When NbZrGe2O8 in P-42m is calculated with MACE-MPA-0 (machine-learned potential), the average volume per atom is 11.0 Å³/atom.
When orthorhombic red lead in Pbam, orthorhombic (+1% (001) biaxial strain) is calculated with DFT (r2SCAN), the m$_h$* (harmonic average over directions) is 0.589 m0, the energy difference ΔE with respect to the unstrained lattice is 0.843 meV per atom and the average in-plane stress (σ$_{xx}$ + σ$_{yy}$)/2 (tensile > 0) is 0.767 GPa.
We ran hybrid DFT (HSE06) on monoclinic La$_3$Cu$_2$Sn$_4$ in C2/m, monoclinic (-2% (100) biaxial strain) and found that its average volume per atom is 25.9 Å³/atom.
We ran hybrid DFT (HSE06) on monoclinic HfZr$_2$CrC$_4$ in C2/m, monoclinic (constrained to the HfTi$_2$CrC$_4$ lattice) and found that its DOS near E$_F$ (about ±0.2 eV) is 0.139 states/eV per atom, its spin polarization near the Fermi level is 22.95 % and its maximum spin magnetic moment on a single atom is 2.039 μ_B.
We ran DFT (r2SCAN) on rhombohedral Sc$_4$InY$_2$P$_7$ in R$\bar{3}$m, rhombohedral (under an applied pressure of 4.5 GPa) and found that its average volume per atom is 19.5 Å³/atom.
When rhombohedral TaW$_4$S$_9$Te in R3m, rhombohedral is calculated with r2SCAN+D3(BJ), the heat of formation is -0.91 eV atom⁻¹.
When rhombohedral Mo$_2$W$_5$ in R$\bar{3}$m, rhombohedral is calculated with EAM (force field), the second-order elastic constant C$_{44}$ is 149.2 GPa, the Hill-averaged Poisson ratio is 0.285, the longitudinal acoustic velocity (polycrystalline average) is 5.438 km s⁻¹, the polycrystalline transverse sound velocity is 2.982 km s⁻¹ and the Θ$_D$ (elastic) is 393.7 K.
We ran DFT (r2SCAN) on β-molybdenum digermanide in I4/mmm, tetragonal and found that its average volume per atom is 15.0 Å³/atom. When MoGe2 (Pnma) is measured, the volume is 15.65 Å³/atom (diffraction).
When trigonal CoPtNi in P3m1, trigonal (+3% (11$\bar{2}$0) biaxial strain, out-of-plane dimension fixed) is calculated with EAM (force field), the energy difference ΔE with respect to the unstrained lattice is 26.50 meV per atom and the average in-plane stress (σ$_{xx}$ + σ$_{yy}$)/2 (tensile > 0) is 10.90 GPa.
We ran vdW-DF on orthorhombic LaZn$_4$ in Cmcm, orthorhombic (shear strain of +5.4% between the [001] and [100] directions) and found that its DOS near E$_F$ (about ±0.2 eV) is 0.639 states/eV per atom.
When Mo5Co in Cmmm is calculated with DFT (PBEsol), the heat of formation is 0.13 eV atom⁻¹.
When orthorhombic Cd$_3$HgTe$_4$ in Amm2, orthorhombic is calculated with CHGNet 0.3.0 (machine-learned potential), the average volume per atom is 36.7 Å³/atom.
When tetragonal Ba$_3$CaTa$_4$Ir$_4$ in I4mm, tetragonal is calculated with DFT (r2SCAN), the lattice parameter a is 6.410 angstrom, the c-axis length is 15.64 angstrom, the crystallographic density D$_x$ is 10.05 g/cm3, the mean nearest-neighbour distance is 2.881 angstrom, the d$_{min}$(Ta–first shell) is 2.561 angstrom and the maximum distance from Ta to its first-shell neighbors is 2.586 angstrom.
We ran hybrid DFT (HSE06) on tetragonal Be$_2$SnGeSb$_4$ in I$\bar{4}$, tetragonal and found that its computed minimum direct band gap is 0.823 eV.
We ran hybrid DFT (HSE06) on hexagonal CaInSn in P6$_3$/mmc, hexagonal and found that its average volume per atom is 27.2 Å³/atom.
When cubic ZrCo$_5$ in F$\bar{4}$3m, cubic (under uniaxial strain of -3.6% in the [111] direction, other dimensions fixed) is calculated with SevenNet-l3i5 (machine-learned potential), the energy difference ΔE with respect to the unstrained lattice is 15.94 meV per atom and the axial stress under uniaxial loading (tensile positive) is -11.87 GPa.